Simulation summary

With r2SCAN+U+rVV10, we obtain for Fe2Si4O11 [P-1] an incompressibility of 67 GPa.

With r2SCAN, we obtain for orthorhombic AgNb₂O₆ [I222] an incompressibility of 151 GPa.

Calculations on CsPt4Ge3 [Cmcm] with r2SCAN yield an incompressibility of 35 GPa.

Calculations on Ca12Te4O25 [P1] with r2SCAN yield an incompressibility of 106 GPa.

With r2SCAN, we obtain for cubic manganese chromite [Fd3̄m] an incompressibility of 189 GPa. Experiment gives MnCr2O4 (Fd-3m) a bulk modulus of 199.2 GPa (powder, synchrotron XRD in diamond-anvil cell to 9 GPa).

With r2SCAN+U, we obtain for monoclinic Li₂MnSc₂O₅ [C2/m] an incompressibility of 133 GPa.

With r2SCAN+U, we obtain for triclinic Y₂₃Fe₈SbO₄₈ [P1] an incompressibility of 143 GPa.

Calculations on W9FeAl [P4/nmm] with r2SCAN yield an incompressibility of 268 GPa.

With r2SCAN, we obtain for triclinic S₆O₁₇ [P1] an incompressibility of 9 GPa.

Calculations on cubic CsZr₂(AsO₄)₃ [P2₁3] with r2SCAN yield an incompressibility of 73 GPa.

Calculations on rhombohedral Sc₂ZrTi₂N₅ [R3̄m] with r2SCAN yield an incompressibility of 252 GPa.

With r2SCAN, we obtain for monoclinic ordered MgSiAs₀.₅P₁.₅ [C2] an incompressibility of 75 GPa.

With r2SCAN+rVV10, we obtain for tetragonal BaLa₂ZnTeSe₄ [I4/mcm] an incompressibility of 52 GPa.

Calculations on orthorhombic BaZn₃Al₂ [Pnma] with r2SCAN yield an incompressibility of 57 GPa.

With r2SCAN, we obtain for cubic Ba₂₆LaO₂₇ [Fm3̄m] an incompressibility of 77 GPa.

With r2SCAN+rVV10, we obtain for monoclinic V₂O₅·3H₂O [C2] an incompressibility of 35 GPa.

Calculations on rhombohedral barium hexafluorotitanate [R3̄m] with r2SCAN yield an incompressibility of 59 GPa.

Calculations on Sc3ZrP4 [Pm-3m] with r2SCAN+rVV10 yield an incompressibility of 116 GPa.

With r2SCAN+rVV10, we obtain for monoclinic KVO₂(SO₄)·3H₂O [P2₁] an incompressibility of 39 GPa.

With r2SCAN, we obtain for rhombohedral CuZrNS [R3̄m] an incompressibility of 145 GPa.

Calculations on orthorhombic CsBaMnCrN₄ [Pbcm] with r2SCAN yield an incompressibility of 53 GPa.

With r2SCAN, we obtain for L21 Ni₂ZrAl an incompressibility of 164 GPa.

Calculations on cubic ordered Na₃Ga₁.₅Al₁.₅Te₂O₁₂ [I4̄3d] with r2SCAN yield an incompressibility of 120 GPa.

With r2SCAN, we obtain for rhombohedral Co₅Ir [R3̄m] an incompressibility of 234 GPa.